Simulation summary

matlockite-type BaClF [P4/nmm]; SCAN; mean atomic volume: 23.2 Å^3/atom [experiment: volume = 23.25 Å³/atom (diffraction)]
celestine (SrSO4) [Pnma, #62]; RPBE; formation energy per atom: -2.02 eV per atom [experiment: formation enthalpy = -1453.1 kJ/mol (298 K)]
Na2 O2 [P-62m, #189]; RPBE; lattice constant a: 6.402 Å; cell parameter along the c axis: 4.615 Å [experiment: a = 6.22, c = 4.47 Å (diffraction)]
vuorelainenite (MnV2O4); r2SCAN+rVV10; mean atomic volume: 10.8 Å^3/atom [experiment: volume = 11.04 Å³/atom (diffraction)]
half-Heusler TiPtSn [F-43m, #216]; PBE0; calculated band gap: 2.02 eV
Ba1 F4 Mg1 [Cmc21, #36]; r2SCAN; energy of cohesion: 5.23 eV per atom
rock-salt SrO, r2SCAN-optimized structure; r2SCAN with independent particles and G0W0's gap, where absorption reaches 1 per μm (remark: by direct transitions alone, 0.13 eV above the indirect gap); calculated Eg^opt: 5.74 eV [experiment: band gap = 5.7 eV]
lacunar spinel GaNb4S8; PBEsol; formation energy per atom: -1.09 eV per atom
monoclinic WO2; LDA; W spin magnetic moment ms: 0.00 μ_B
NbFeSb [F-43m]; r2SCANh; mean atomic volume: 17.1 Å^3/atom
Ag1 I1 O3 [Pca21, #29]; r2SCAN+rVV10; formation energy per atom: -0.37 eV per atom [experiment: formation enthalpy = -42.02 kcal/mol (298 K)]
hauerite (MnS2) [Pa-3]; r2SCAN; lattice constant a: 6.056 Å [experiment: a = 6.101 Å (pyrite, 301 K, X-ray diffraction)]